Simulation summary

Q: What does DFT (r2SCAN) give for Ho3Cu4Sn4 (space group C2/m)?
A: The volume is 20 Å³/atom.

Task: estimate the DFT (r2SCAN) result for Sm2Ho3Si4 (space group P21/c).
Answer: volume 23 Å³/atom

Q: What does DFT (r2SCAN) give for CaPb2O3 (space group Pnma)?
A: The volume is 20 Å³/atom.

Task: estimate the DFT (r2SCAN) result for Sr4Ga3Ge (space group Amm2).
Answer: volume 31 Å³/atom

Task: estimate the hybrid DFT (HSE06) result for Hg2SnSiP4 (space group I-4).
Answer: volume 23 Å³/atom

Q: What does DFT (r2SCAN) give for Hg4In5Te (space group C2/m)?
A: The volume is 28 Å³/atom.

Task: estimate the DFT (r2SCAN) result for Na2CaBi2Nb4O15 (space group Cmc21).
Answer: volume 13 Å³/atom

Q: What does HSE06+D3 give for CaUO2(SeO3)2 (space group P-1)?
A: The volume is 15 Å³/atom.

Q: What does r2SCAN+rVV10 give for InSiS3 (space group P-31m)?
A: The volume is 22 Å³/atom.

Task: estimate the r2SCAN+rVV10 result for Sc2ZrN3 (space group Immm).
Answer: volume 12 Å³/atom

Q: What does DFT (r2SCAN) give for ZrCu4Ag (space group F-43m)?
A: The volume is 14 Å³/atom.

Q: What does r2SCAN+rVV10 give for K2BaCdP2 (space group Pmc21)?
A: The volume is 28 Å³/atom.

Q: What does DFT (r2SCAN) give for Zr4NiCu (space group I422)?
A: The volume is 19 Å³/atom.

Q: What does DFT (r2SCAN) give for Lu3Sc (space group P63/mmc)?
A: The volume is 28 Å³/atom.

Task: estimate the DFT (r2SCAN) result for Cu2FeGeSe4 (space group Pmn21).
Answer: volume 22 Å³/atom

Task: estimate the revTPSS result for Pd5CuIn2 (space group Pbam).
Answer: volume 15 Å³/atom

Q: What does DFT (r2SCAN) give for MnCoGa (space group I4mm)?
A: The volume is 13 Å³/atom.

Task: estimate the r2SCAN+rVV10 result for LaRuSi (space group P4/nmm).
Answer: volume 21 Å³/atom
Experimentally, LaRuSi (P4/nmm) has a volume of 20.92 Å³/atom (diffraction).

Task: estimate the rev-vdW-DF2 result for 1T-zirconium diselenide.
Answer: volume 25 Å³/atom

Task: estimate the hybrid DFT (HSE06) result for Cu2BeGeS4 (space group I-4).
Answer: volume 17 Å³/atom

Task: estimate the DFT (r2SCAN) result for ZnGa4As4S (space group R3m).
Answer: volume 22 Å³/atom

Q: What does r2SCANh give for Sc2GeTe4 (space group R-3m)?
A: The volume is 30 Å³/atom.

Q: What does DFT (r2SCAN) give for Nb6Mo5Ru (space group Immm)?
A: The volume is 17 Å³/atom.

Q: What does hybrid DFT (HSE06) give for corundum-type Mg4Nb2O9?
A: The volume is 11 Å³/atom.
Experimentally, Mg4Nb2O9 (P-3c1) has a volume of 10.79 Å³/atom (diffraction).